DFT results

crystal  space group  method  remark  result  measured
Mg2HfBr6  P3m1, no. 156  HSE06  -  calculated minimum direct energy gap 1.60 eV  -
HgP2N4  I-4, no. 82  HSE06  -  calculated minimum direct energy gap 4.50 eV  -
PbLuAuSe3  Cmc2_1, no. 36  HSE06  -  calculated minimum direct energy gap 2.06 eV  -
La2NbReN6  R3, no. 146  HSE06  -  calculated minimum direct energy gap 1.97 eV  -
BaHgO2  Pnnm, no. 58  r²SCANh  -  calculated minimum direct energy gap 4.16 eV; density ρ 7.33 g/cc  -
Na2PtH4  P4/mmm, no. 123  HSE06  -  calculated minimum direct energy gap 0.82 eV  -
Co2B2O5  P-1, no. 2  r²SCAN  -  calculated minimum direct energy gap 1.54 eV  -
RaCuScSe3  Cmcm, no. 63  HSE06  -  calculated minimum direct energy gap 1.78 eV; density ρ 6.32 g/cc; energy relative to competing phases -58 meV per atom  -
RbAg3Se2  C2/m, no. 12  HSE06  -  calculated minimum direct energy gap 0.87 eV  -
CsK2P  Fm-3m, no. 225  r²SCAN  -  calculated minimum direct energy gap 1.82 eV  -
Li2CO3  Cm, no. 8  r²SCAN0  -  calculated minimum direct energy gap 8.54 eV; density ρ 2.23 g/cc  Li2CO3 (C2/c): optical gap = 7.5 eV (roughly, between 7.1 and 7.6 eV by the onset's assumed shape, at 295 K, by reflection electron energy loss spectroscopy), density = 2.11 g/cm³ (273 K)
Ba2LaTaO6  C2/m, no. 12  HSE06  -  calculated minimum direct energy gap 5.20 eV  -
Cs2NaVS4  Fddd  HSE06  -  calculated minimum direct energy gap 2.72 eV  -
Li2MnTeSe  I212121  HSE06  -  calculated minimum direct energy gap 3.21 eV  -
ErCl3  C2/m, no. 12  HSE06  4f levels left out  calculated minimum direct energy gap 6.10 eV  -
LuSiNS2  P21  HSE06  -  calculated minimum direct energy gap 1.64 eV; density ρ 5.29 g/cc  -